According to r2SCAN, Zn2Eu3Ba (P4mm, no. 99) has a formation energy from the elements of -0.18 eV/atom. In experiments on unstrained Mn3Ge (Pm-3m), the ordered moment is 0.87 μB (powder, for Mn, saturation magnetisation per Mn). According to PBEsol+SOC, L12 Mn3Ge (Pm-3m, no. 221) (+1% (001) biaxial strain) has a near-Fermi-level density of states (DOS, window half-width ≈ 0.2 eV) of 1.182 states/eV per atom, a maximum local spin moment of 2.367 μB and a magnitude of the largest atomic orbital magnetic moment of 0.017 μB. According to PET-MAD-S 1.6 (machine-learned potential), AlGa2P2Sb (P3m1, no. 156) (under an applied pressure of 3 GPa) has an average lattice thermal conductivity at 300 K of 22.71 W/m-K, a κ_lat ⊥ c at 300 K of 26.72 W/m-K, a lattice thermal conductivity in the c direction at 300 K of 14.70 W/m-K and a mean phonon thermal conductivity κ_ph at 300 K, excluding phonon-isotope scattering of 23.14 W/m-K. At the SevenNet-0 (machine-learned potential) level, SrRhCoP2 (I-4m2) shows a lowest optical phonon frequency at Γ (imaginary shown as negative) of 54.48 cm-1. According to rSCAN, Ni2AuAg3 (P4/mmm) (remark: doubtful: it includes the strain energy of another functional's geometry) has a formation energy from the elements of 0.20 eV/atom. At the r2SCAN level, BAl2N3 (Cc, no. 9) (+1% (100) biaxial strain) (remark: without LO-TO splitting) shows a maximum zone-center phonon frequency (no LO-TO splitting) of 852 cm-1. At the PBEsol level, Ag2SrSeTe (P3m1, no. 156) shows a V/N of 25.9 Å3/atom. At the PBEsol level, SnNbTa (I4mm, no. 107) (remark: without LO-TO splitting) shows a maximum zone-center phonon frequency (no LO-TO splitting) of 214 cm-1. As measured, La2O3 (C-form, Ia-3) has an optical gap of 5.6 eV (film, onset of strong absorption, UV absorption edge). According to HSE06, La2O3 (R-3c, no. 167) has a calculated direct band gap of 5.444 eV. According to r2SCAN+rVV10, NbAg3S4 (I-43m, no. 217) has an effective mass of electrons of 0.51 m_e. According to HISS, Bi4As2Se3S (Cm, no. 8) has a calculated direct band gap of 0.851 eV. According to r2SCAN, NiCu2SiS3Te (Cm, no. 8) has a theoretical density of 4.748 g/cm³, an average nearest-neighbour interatomic distance of 2.248 Å, an a of 7.580 Å, a lattice parameter b of 7.630 Å, a unit-cell parameter c of 6.464 Å and a conventional unit-cell parameter β of 125.0 degrees.